Calculated properties

Within PET-OMAD-S (machine-learned potential), Li<sub>3</sub>Cu intermetallic [Pm-3m, #221] is found to have a bulk modulus B<sub>0</sub> of 27 GPa.

β1-Cu3Al [Fm-3m] (+2.4% biaxial strain in the (001) plane) was studied in DFT-PBEsol, where its ab-plane ρ × λ equals 7.083 10⁻¹⁶ Ω m², its ρλ product along [001] equals 7.167 10⁻¹⁶ Ω m², its strain energy equals 0.868 meV atom⁻¹ and its average in-plane stress (tensile positive) equals 0.849 GPa.

chalcopyrite cadmium germanium diphosphide was studied in DFT-PBEsol, where its C13 equals 58.06 GPa, its C33 equals 98.88 GPa, its C44 equals 49.48 GPa, its ν (Hill average) equals 0.284, its longitudinal sound speed in the polycrystalline material equals 5.150 km s⁻¹ and its v<sub>t</sub> (polycrystal) equals 2.826 km s⁻¹.

Experimentally, Ag (Fm-3m) has a volume of 16.87 Å³/atom (diffraction). Ag (metallic silver) was studied in DFT (LDA), where its atomic volume equals 15.9 Å^3/atom.

Within DFT-PBEsol, cristobalite-type BPO4 [I-4] is found to have a C33 of 160.1 GPa, a C44 of 62.09 GPa, a ν (Hill average) of 0.110, a longitudinal sound speed in the polycrystalline material of 7.041 km s⁻¹, a v<sub>t</sub> (polycrystal) of 4.660 km s⁻¹ and an elastic Debye temperature θ<sub>D</sub> of 689.9 K.

RuAl<sub>2</sub> intermetallic [P4/mmm, #123] was studied in DFT-r2SCAN, where its near-Fermi-level density of states (DOS, window half-width ≈ 0.2 eV) equals 0.337 states/eV per atom, its ⟨v<sub>F</sub>⟩ equals 8.709 10⁵ m/s, its Drude plasma energy ħω_p averaged over directions equals 6.533 eV, its ħω_p,ab equals 6.970 eV, its ħω_p,c equals 5.558 eV and its ρ × λ (directional average) equals 10.56 10⁻¹⁶ Ω m².

Measurements on unstrained Mg3Sb2 (P-3m1) find a volume of 26.18 Å³/atom (diffraction). Within MACE-MPA-0 (machine-learned potential), trigonal trimagnesium diantimonide (uniaxial [11-20] strain of +2%) is found to have an atomic volume of 27.1 Å^3/atom.

Within DFT-PBEsol, CoMoSi4 [P4/mmm] is found to have an atomic volume of 12.5 Å^3/atom.

Ta<sub>2</sub>NbN<sub>3</sub> (tantalum niobium nitride) [P-6m2, #187] was studied in DFT-r2SCAN, where its near-Fermi-level density of states (DOS, window half-width ≈ 0.2 eV) equals 0.036 states/eV per atom.

Within DFT-PBEsol, rhombohedral tetraaluminium tricarbide ((0001)-plane biaxial strain: +1%, cell clamped out of plane) is found to have an avg. NN distance r<sub>NN</sub> of 1.975 Å, a minimum distance from Al to its nearest neighbors of 1.923 Å and a maximum distance from Al to its first-shell neighbors of 2.186 Å.

As measured, GaP (F-43m) at ambient pressure has a band gap of 2.35 eV. Within GW (G0W0 from PBE), zinc-blende GaP [F-43m] (at 0.5 GPa) is found to have a computed bandgap of 2.16 eV.

Ta2RhAl5 [P4/mmm] (on the lattice of W2RhAl5) was studied in optB86b-vdW, where its near-Fermi-level density of states (DOS, window half-width ≈ 0.2 eV) equals 0.537 states/eV per atom.

When unstrained Cd (P63/mmc) is measured, the resistivity is 7.79 μΩ cm (single crystal, along c, at normal temperature). When unstrained Cd (hcp, P63/mmc) is measured, the resistivity is 6.87 μΩ cm (in the basal plane, 293 K) and the electron–phonon coupling constant is 0.38. Within DFT-r2SCAN, hcp Cd [P63/mmc] (+0.8% uniaxial strain along [0001]) is found to have a frequency of the lowest Γ-point optical mode (negative values denote imaginary frequencies) of 34.16 cm⁻¹, a ρ<sub>ab</sub> (phonon-limited, 300 K) of 13.71 μΩ·cm, a phonon-induced electrical resistivity in the c direction at room temperature of 23.50 μΩ·cm, a λ of 0.970 and a mean free path of electrons at room temperature of 8.278 nm.

Within PET-OMat-S+D3(BJ) (machine-learned potential), KNa<sub>2</sub>CuO<sub>2</sub> (potassium sodium copper oxide) [I4mm, #107] (pressure: 12 GPa) is found to have an atomic volume of 13.5 Å^3/atom.

TiRuNiAl intermetallic [P4mm, #99] was studied in MACE-MPA-0 (machine-learned potential), where its enthalpy of formation equals -0.65 eV/atom.

Within PET-OMat-S (machine-learned potential), B2 MgAu (uniaxial [001] strain of -2.4%) is found to have a frequency of the lowest Γ-point optical mode (negative values denote imaginary frequencies) of 188.3 cm⁻¹.